rhombohedral Cu₃Ni₃C₂ (space group R32, no. 155), 1/1 superlattice / PET-OMat-S (machine-learned potential) / volume: 10.4 Å³ per atom
monoclinic ordered Zn₀.₅Cd₀.₅SbP (space group Pm, no. 6), 1/1 superlattice / PBEsol / calculated band gap: 0.00 eV
CdZn2BiSb (space group P3m1), 1 + 1 superlattice / PBEsol / formation energy: 0.08 eV per atom
hexagonal TiNb (space group P-6m2, no. 187), 1/1 superlattice / PBEsol / volume: 17.3 Å³ per atom
YLuBi2O8 (space group P-1), 2 + 2 superlattice / PBEsol (remark: doubtful) / static dielectric constant: 22.4
MnCoFe6Pd2Ni2 (space group Pm), 1 + 1 superlattice / OFR2 / net magnetic moment: 1.86 μB per atom
damiaoite (PtIn₂) / HSE12s / density of states within about 0.4 eV of the Fermi level: 0.328 states/eV per atom / shear modulus (Hill average): 33.18 GPa / Young's modulus (Hill average): 90.22 GPa / elastic constant C11: 147.5 GPa / elastic constant C12: 86.66 GPa / elastic constant C44: 35.16 GPa
tetragonal Ti₂TaMoCu₂ (space group P4mm, no. 99), 1/1 superlattice / HSE06 / density of states within about 0.4 eV of the Fermi level: 0.582 states/eV per atom
ZrCu (space group Cmmm) / MACE-MPA-0 (machine-learned potential) (remark: doubtful: it relaxed to a cell whose proportions differ from the given one's by over 8%) / formation energy: -0.11 eV per atom
delafossite AgAlO₂ (space group R-3m, no. 166) / LDA (remark: doubtful: it includes the strain energy of another functional's geometry) / formation energy: -2.38 eV per atom
tetragonal GdZn₂Ge₂ (space group I4/mmm, no. 139) / MACE-MPA-0 (machine-learned potential) / formation energy: -0.37 eV per atom
PbAt₂, isolated sheet / r²SCAN+rVV10+SOC / electron affinity: 4.23 eV
NaCl-type SrO / AM05 / formation energy: -2.87 eV per atom [expt.: formation enthalpy = -592 kJ/mol, or -3.068 eV/atom (298 K, Kubaschewski thermochemical tables)]
trigonal Sr₂MnZnO₂S₂ (space group P3m1, no. 156) / LDA+U / net magnetic moment: 0.62 μB per atom
Zr4SiGe (space group P4/nbm), 1 + 1 superlattice / r2SCAN / density: 6.532 g/cm³ / mean distance to the nearest neighbour: 2.780 Å / lattice constant a: 6.655 Å / lattice constant c: 5.346 Å / mean distance from Si to its 10 nearest neighbours: 2.801 Å / mean distance from Ge to its 10 nearest neighbours: 2.820 Å
orthorhombic IrGeP (space group Pmn2₁, no. 31) / mBJ (remark: doubtful: the gap is so narrow that the bands may be inverted) / mean electron effective mass: 0.86 electron masses